Calculated properties

With LDA, we obtain for ZnHg<sub>4</sub>Se<sub>2</sub>Te<sub>3</sub> (I-4m2) a mean atomic volume of 29.4 Å^3/atom.
With HSE, we obtain for Zr<sub>2</sub>MnCd (P4/mmm) (pressurized to 7.5 GPa) a mean atomic volume of 17.9 Å^3/atom.
With GGA-PBEsol, we obtain for Zn<sub>5</sub>Ir<sub>6</sub>Al (Immm) a mean atomic volume of 13.4 Å^3/atom.
With SevenNet-0 (machine-learned potential), we obtain for Ba<sub>2</sub>RuZnN (P4/mmm) a mean atomic volume of 27.8 Å^3/atom.
With MACE-MPA-0 (machine-learned potential), we obtain for Rh4NiSi2 (R-3m) a mean atomic volume of 13.5 Å^3/atom.
Calculations on GeSi<sub>12</sub>C (R3m) (+1.5% (0001) biaxial strain) with MACE-MPA-0 (machine-learned potential) yield a mean atomic volume of 19.7 Å^3/atom.
Calculations on Zr<sub>2</sub>VS<sub>4</sub>Se<sub>2</sub> (Cm) with rev-vdW-DF2 yield a mean atomic volume of 21.4 Å^3/atom.
With MACE-MPA-0 (machine-learned potential), we obtain for SrZrSe<sub>3</sub> (strontium zirconium selenide) (Pnma) (under uniaxial strain of -1% in the [001] direction) a mean atomic volume of 26.5 Å^3/atom.
With r²SCAN, we obtain for B20 PtAl (P2<sub>1</sub>3) a mean atomic volume of 14.5 Å^3/atom.
Calculations on CGeSi<sub>3</sub> (C2/m) (pressurized to 8 GPa) with MACE-MPA-0 (machine-learned potential) yield a mean atomic volume of 15.2 Å^3/atom.
With SevenNet-l3i5 (machine-learned potential), we obtain for Mg<sub>2</sub>SeS (P-4m2) a mean atomic volume of 25.0 Å^3/atom.
With SevenNet-l3i5 (machine-learned potential), we obtain for inverse perovskite Ca<sub>3</sub>SnO (-0.75% (110) biaxial strain) a mean atomic volume of 22.6 Å^3/atom. As measured, unstrained Ca3SnO (Pm-3m) has a volume of 22.59 Å³/atom (diffraction).
With HSE, we obtain for Th<sub>4</sub>N<sub>2</sub>Bi<sub>2</sub>SO (C222) a mean atomic volume of 23.3 Å^3/atom.
Calculations on PbZnSSe (P6<sub>3</sub>mc) with vdW-DF-C09 yield a mean atomic volume of 28.3 Å^3/atom.
With r²SCAN, we obtain for Hf<sub>2</sub>ZrTiO<sub>8</sub> (P-42m) (-0.5% (001) biaxial strain) a mean atomic volume of 10.6 Å^3/atom.
Calculations on Ni<sub>2</sub>PdCuIn<sub>8</sub> (P422) with vdW-DF2 yield a mean atomic volume of 23.1 Å^3/atom.
Calculations on L12 Ni3Fe (Pm-3m) (+1.5% biaxial strain in the (111) plane) with HSE yield a mean atomic volume of 11.5 Å^3/atom. Experimentally, unstrained Ni3Fe (Pm-3m) has a volume of 11.14 Å³/atom (diffraction).
Calculations on C<sub>16</sub>H<sub>10</sub>ZnN<sub>4</sub>O<sub>2</sub> (P-1) (pressurized to 4 GPa) with rVV10 yield a mean atomic volume of 8.6 Å^3/atom.
Calculations on Ti<sub>3</sub>CoNi<sub>2</sub>Si<sub>3</sub> (P3m1) with GGA-PBEsol yield a mean atomic volume of 14.2 Å^3/atom.
With r²SCAN, we obtain for WMoRuCu (Pmm2) a mean atomic volume of 14.2 Å^3/atom.
Calculations on monoclinic strontium aluminate with TPSS yield a mean atomic volume of 14.0 Å^3/atom. In the lab, it shows a volume of 13.71 Å³/atom (diffraction).
With MACE-MPA-0 (machine-learned potential), we obtain for BaLuCuFeO5 (P4mm) (-0.75% uniaxial strain along [110]) (remark: not the ground state) a mean atomic volume of 13.4 Å^3/atom. As measured, unstrained BaLuCuFeO5 (P4mm) has a volume of 12.58 Å³/atom (diffraction).
Calculations on Ge4SSeTe2 (P-4m2, tetragonal) with LDA yield a mean atomic volume of 23.7 Å^3/atom.
Calculations on Cd<sub>3</sub>MnTe<sub>4</sub> (R3m) with AM05 yield a mean atomic volume of 33.8 Å^3/atom.